DFT results

bismuth chromite (BiCrO3) (Pnma, No. 62), substitutional tin impurity at the bismuth site (SnBi), 1 in 8 / HSE (remark: not the ground state) / calculated widest band gap in the vicinity of the Fermi level 1.111 eV / calculated HOMO-LUMO gap 1.111 eV / net spin magnetisation per cell 23 Bohr magnetons / maximum atom-resolved spin moment 2.597 Bohr magnetons; vs experiment: undoped BiCrO3 (C2/c): band gap = 2.7 eV (approximate value)
ordered Ge0.8Si0.2 (Cm, No. 8), substitutional phosphorus impurity at the silicon site (PSi) (site 2 of 2), 1 in 6 / r²SCAN / calculated widest band gap in the vicinity of the Fermi level 0.491 eV / calculated HOMO-LUMO gap 0.000 eV; vs experiment: undoped Ge0.8Si0.2 (diamond, random alloy, Fd-3m): band gap = 0.85 eV (300 K)
silver indium telluride (AgInTe2) (I-42d, No. 122), substitutional scandium impurity at the silver site (ScAg), 1 in 8 / r²SCAN / calculated widest band gap in the vicinity of the Fermi level 0.607 eV / calculated HOMO-LUMO gap 0.000 eV; vs experiment: undoped AgInTe2 (I-42d): band gap = 1.03 eV
rubidium hexaiodopalladate (Rb2PdI6) (I4/m, No. 87) / HSE / calculated widest band gap in the vicinity of the Fermi level 0.886 eV / calculated HOMO-LUMO gap 0.886 eV
SnSi2Ge3 (Pm, No. 6), neutral oxygen at an interstitial site (O_i), 24-atom cell / HSE / calculated widest band gap in the vicinity of the Fermi level 0.569 eV / calculated HOMO-LUMO gap 0.569 eV
ordered MgSnP1.5As0.5 (C2, No. 5), substitutional silicon impurity at the phosphorus site (SiP) (site 1 of 2), 1 in 12 / HSE (remark: doubtful) / calculated widest band gap in the vicinity of the Fermi level 0.660 eV
ordered Mg0.625Cd0.375S (P-4, No. 81) / PBE0 / calculated widest band gap in the vicinity of the Fermi level 4.164 eV / calculated HOMO-LUMO gap 4.164 eV
MoO3-II (P21/m), P substituting for Mo, 25% P / HSE (remark: doubtful) / calculated widest band gap in the vicinity of the Fermi level 2.364 eV; vs experiment: undoped MoO3 (α): band gap = 3.0 eV (approximate, reported values vary from 2.7 to 3.2 eV)